HSE06@PBE gives ordered NaCl0.5Br0.5 (space group R-3m) a calculated E_g of 5.69 eV.
LDA gives RbIn3C5 (space group Amm2) a calculated E_g of 0.00 eV.
GGA-PBE gives ordered Cd0.25Zn0.75O (space group Cm) (on the lattice of MgZn3O4) a calculated E_g of 0.45 eV. In experiments on Cd0.25Zn0.75O (alloy, P63mc), the band gap is 2.46 eV (film, near-band-edge luminescence).
LDA gives Ge2Si (space group P-3m1) a calculated E_g of 0.35 eV.
TPSS gives ScInAl4N6 (space group Cm) a calculated E_g of 2.86 eV.
GGA-PBE gives Ti8Al2C3N3 (space group P-3m1) (on the lattice of Hf8Al2C3N3) a calculated E_g of 0.00 eV.
HSE06@PBE gives beta-tridymite SiO2 (-0.8% biaxial strain in the (10-10) plane) a calculated E_g of 7.21 eV. Experiment gives unstrained SiO2 (hexagonal, P3121) a band gap of 8.9 eV (direct).
GGA-PBE gives AuCrO2 (space group R-3m) (on the lattice of AgCrO2) a calculated E_g of 0.39 eV.
GGA-PBE predicts that LiI (space group P63/mmc) has a calculated E_g of 4.23 eV. As measured, LiI (Fm-3m) has a band gap of 5.9 eV.
GGA-PBE predicts that La2PbHfO6 (space group R-3) has a calculated E_g of 2.39 eV.
PBEsol0 predicts that ordered Ga0.5Al0.5As (space group P3m1) has a calculated E_g of 2.00 eV.
HSE06@PBE gives AgInPCl (space group P3m1) (+4.5% biaxial strain in the (10-10) plane, other dimensions held) a calculated E_g of 1.20 eV.
LDA gives Zn6SSe5 (space group Cm) a calculated E_g of 1.33 eV.
GW (G0W0@LDA) predicts that PbS (space group Fm-3m) (on the lattice of PbSe) has a calculated E_g of 1.24 eV. Measurements on unstrained PbS (Fm-3m) find a band gap of 0.4 eV (298 K).
vdW-DF2 predicts that ordered Si0.5Ge0.5 (space group P3m1) (on the lattice of SiSn) has a calculated E_g of 0.00 eV. In experiments on Si0.5Ge0.5 (alloy, amorphous), the optical gap is 1.43 eV (film, hydrogenated a-Si,Ge:H, about 50 at.% Ge, magnetron sputtered, Tauc plot).
r²SCAN+rVV10 gives GeBi3SbTe7 (space group P3m1) a calculated E_g of 0.66 eV.
HSE06@PBE predicts that MgZnO2 (space group P4/mmm) (-2.25% biaxial strain in the (100) plane) has a calculated E_g of 3.36 eV. In the lab, MgZnO2 (alloy, P63mc) shows a band gap of 4.5 eV (film).
r²SCAN gives FeCo2Pt (space group Cm) a calculated E_g of 0.00 eV.
B3LYP predicts that zincblende CdSe has a calculated E_g of 1.56 eV. Experiment gives it a band gap of 1.7 eV (sphalerite, 300 K, direct).
PBE0@PBE gives t-HfO2 (+1.6% biaxial strain in the (001) plane) a calculated E_g of 7.01 eV. Experiment gives unstrained HfO2 (phase not stated) a band gap of 5.8 eV (approximate value).
HSE06@PBE predicts that Na3F2Cl (space group Immm) (Immm order) has a calculated E_g of 6.16 eV.
GGA-PBE gives Hf2ZrCN2 (space group C2) (-1.2% biaxial strain in the (001) plane) a calculated E_g of 0.00 eV.
GGA-PBEsol predicts that ordered CdCuS1.5Se0.5 (space group Cm) has a calculated E_g of 0.00 eV.
r²SCAN+D3(BJ) gives ordered PbTe0.75Se0.25 (space group P-43m) a calculated E_g of 0.48 eV.